1. Mn1 Pt2 Zr1 (I-4m2), spins up-up-down: AM05 magnetic moment per atom 0.29 μ_B/atom
2. FePd (iron palladium) (Pmma): mBEEF magnetic moment per atom 1.74 μ_B/atom; vs measured: FePd (alloy, Fm-3m): saturation moment per atom = 1.685 μB (magnetic induction)
3. Cu2MnGa (Fm-3m), spins parallel: MS-B86bl (remark: doubtful) magnetic moment per atom 1.03 μ_B/atom
4. Co6 Sb1 Si1 (P4/mmm), -2.25% uniaxial strain along [001]: DFT (PBEsol) magnetic moment per atom 0.19 μ_B/atom